First-principles data

orthorhombic NiPtGe₂ in #31 (uniaxial strain ε = -3% along [010]) was studied in PBE, where its near-Fermi-level density of states (DOS, window half-width ≈ 0.2 eV) equals 0.364 states/eV per atom. Within PBEsol, tetragonal cesium superoxide (-3.6% equibiaxial strain in (001), other strain components zero) is found to have a theoretical bandgap energy of 0.0 eV. Cd2Zn3Se3Te2 in R3m was studied in Stillinger-Weber (force field), where its bulk modulus B equals 60 GPa. Within PBE+U, a freestanding sheet of NiCdCl₄ is found to have an E_vac − E_VBM of 7.8 eV. CsCl-type indium bismuthide was studied in PET-OMat-S (machine-learned potential), where its E − E(F4̄3m) equals 58.99 meV/atom. Within vdW-DF, orthorhombic Sn₂PbSrO₆ in #38 is found to have an E_f of -1.8 eV per atom. Within PBE, rhombohedral AlZn₆Sb in #166 is found to have a ρ_calc of 6.167 g cm⁻³, an avg. NN distance r_NN of 2.673 Å, a unit cell dimension a of 4.318 Å, a unit cell dimension c of 27.07 Å and a mean distance between the antimony site and the 8 closest atoms of 2.912 Å. trigonal Cd₂BaCSe in #156 (biaxially strained by +2% in the (0001) plane) was studied in LDA, where its cell volume per atom equals 23 Å³ per atom. Within PBEsol, L10 FeNi (biaxially strained by -2% in the (001) plane) is found to have a unit cell dimension a of 2.423 Å, a unit cell dimension c of 3.594 Å, a ρ_calc of 9.011 g cm⁻³, an avg. NN distance r_NN of 2.423 Å, a smallest first-neighbour distance of iron of 2.423 Å and a maximum first-shell bond length around iron of 2.483 Å. As measured, unstrained FeNi (tetrataenite, P4/mmm) has a = 2.533, c = 3.582 Å (X-ray diffraction) and a density of 8.28 g/cm³. monoclinic Sn₂Ge₂SeTe₃ in #8 (uniaxial strain ε = +0.8% along [001]) was studied in r2SCAN, where its directionally averaged hole effective mass (harmonic mean) equals 0.173 m_e. rhombohedral InFeO₃ in #155 (under 4 GPa) was studied in HSE06, where its theoretical minimum direct band gap equals 3.811 eV and its maximum spin magnetic moment on a single atom equals 3.969 μB. WZ gallium arsenide (uniaxial strain ε = -0.8% along [11̄00]) was studied in PBEsol, where its cell volume per atom equals 23 Å³ per atom. Experiment gives unstrained GaAs (F-43m) a volume of 22.59 Å³/atom (diffraction).